1. CuPt-ordered Ga₂PAs: PBE calculated smallest direct gap 0.705 eV [measured: GaP0.5As0.5 (alloy, F-43m): smallest direct gap 2.04 eV (polycrystal, 1e+17 carriers per cm³, 300 K, electroreflectance)]
2. gamma-InSe (R3m), sheet, 2 layers: LDA calculated smallest direct gap 1.087 eV [measured: bulk InSe (rhombohedral, R3m): smallest direct gap 1.35 eV]
3. monoclinic In₃AlP₄ (Cm, no. 8), (010) slab, 8.3 Å thick film: HSE06@PBE calculated smallest direct gap 2.125 eV [measured: In3AlP4 (alloy, P63mc): band gap 2.05 eV (nanostructure, 300 K, cathodoluminescence)]
4. trigonal Ga₂TeSe (P-3m1, no. 164), freestanding sheet, 1-layer: PBE+D3 calculated smallest direct gap 1.241 eV [measured: GaTe0.5Se0.5 (alloy, monoclinic, C2/m): band gap 1.8 eV (nanostructure, photoluminescence)]
5. rhombohedral Sb₂SeTe₂ (R3m, no. 160), freestanding sheet, 3L: PBE0@PBE calculated smallest direct gap 0.657 eV [measured: bulk Sb2SeTe2 (alloy, R-3m): band gap 0.24 eV (300 K, infrared transmission)]
6. orthorhombic ScInAlN₃ (Imm2, no. 44): PBEsol calculated smallest direct gap 2.059 eV
7. monoclinic GaAlAs₂ (Cm, no. 8): r²SCAN calculated smallest direct gap 1.390 eV
8. alpha-GeTe (R3m), (11-20) surface, 4.2 Å film: PBE0@PBE calculated smallest direct gap 1.600 eV
9. zinc-blende AlAs (F-43m), (110) surface, 8.0 Å film: HSEsol calculated smallest direct gap 2.338 eV [measured: bulk AlAs (zincblende, F-43m): smallest direct gap 3.14 eV (300 K, transmission)]
10. hexagonal HfSiC₂ (P6₃mc, no. 186), (11-20) slab, 8.4 Å thick film: PBEsol calculated smallest direct gap 0.538 eV
11. HAlO2 (Cmc21), sheet, 2 layers: PBE+D3(BJ) calculated smallest direct gap 4.457 eV
12. 2H-CuInO₂ (P6₃/mmc, no. 194), (11-20) slab, 6.6 Å thick film: PBEsol calculated smallest direct gap 0.395 eV
13. K2NiF4-type Ba₂PbO₄, (001) slab, 19.9 Å thick film: PBE+D3(BJ) calculated smallest direct gap 1.516 eV
14. B1 ZnO, (001) slab, 8.5 Å thick film: PBEsol calculated smallest direct gap 2.283 eV [measured: bulk ZnO (wurtzite, P63mc): band gap 3.37 eV (bulk)]
15. hexagonal BAs (P6₃/mmc, no. 194), freestanding sheet, 2L: HSE06 calculated smallest direct gap 0.650 eV [measured: bulk BAs (zinc blende, F-43m): smallest direct gap 4.12 eV (300 K, spectroscopic ellipsometry)]
16. rhombohedral RbLaO₂ (R-3m, no. 166), (11-20) slab, 5.6 Å thick film: PBE calculated smallest direct gap 1.430 eV
17. orthorhombic SnSiO₄ (Cmmm, no. 65), (010) slab, 12.9 Å thick film: PBEsol calculated smallest direct gap 1.564 eV
18. rhombohedral Al₅PAs₄ (R3m, no. 160): PBE+D3 calculated smallest direct gap 2.001 eV
19. In2S3 (R-3c), (0001) surface, 11.6 Å film: HSE06@PBE calculated smallest direct gap 1.708 eV [measured: bulk In2S3 (β, tetragonal, spinel type, I41/amd): smallest direct gap 2.03 eV]
20. monoclinic Ga₃Al₂P₄As (Cm, no. 8): PBEsol calculated smallest direct gap 1.748 eV
21. SrS, slab cut parallel to the (110) plane, roughly 8 Å in thickness, outermost Sr sites occupied by Ca: PBEsol calculated smallest direct gap 2.431 eV
22. trigonal InAlN₂ (P3m1, no. 156), (11-20) slab, 6.6 Å thick film: PBE0@PBE calculated smallest direct gap 2.907 eV [measured: Al0.5In0.5N (alloy, wurtzite, P63mc): optical gap 2.56 eV (film, sputtered on sapphire, degenerate n-type 10^20-10^21 cm-3, Burstein-Moss shifted)]
23. monoclinic Si₂CGe (Cm, no. 8), (010) slab, 3.4 Å thick film: PBE calculated smallest direct gap 1.036 eV
24. monoclinic Ba₂ZnO₃ (C2/c, no. 15): HSE06@PBE calculated smallest direct gap 4.684 eV
25. tetragonal NaZnSb (P4/nmm, no. 129), (100) slab, 4.4 Å thick film: r²SCAN calculated smallest direct gap 0.860 eV
26. trigonal WSSe (P-3m1, no. 164), freestanding sheet, 5L: vdW-DF-cx calculated smallest direct gap 1.195 eV [measured: WSSe (alloy, P63/mmc): optical gap 1.77 eV (1 layer, micro-photoluminescence peak)]
27. rhombohedral Ba₂ScTaS₆ (R-3, no. 148), (11-20) slab, 7.1 Å thick film: HSE06 calculated smallest direct gap 2.370 eV
28. ZrGeO4 (I41/a), (001) surface, 8.0 Å film: HSE06@PBE calculated smallest direct gap 5.596 eV
29. zinc-blende SiGe (F-43m): HSE06 calculated smallest direct gap 2.274 eV
30. hexagonal SiC (P-6m2, no. 187): HSE03 calculated smallest direct gap 3.493 eV [measured: SiC (cubic, F-43m): smallest direct gap 6.0 eV (300 K)]
31. trigonal InGaP₂ (P3m1, no. 156): LDA calculated smallest direct gap 0.540 eV [measured: Ga0.5In0.5P (alloy, F-43m): band gap 1.85 eV (direct)]
32. cubic CdTe: revPBE+D3(BJ) calculated smallest direct gap 0.724 eV [measured: band gap 1.4 eV (p-type electrode)]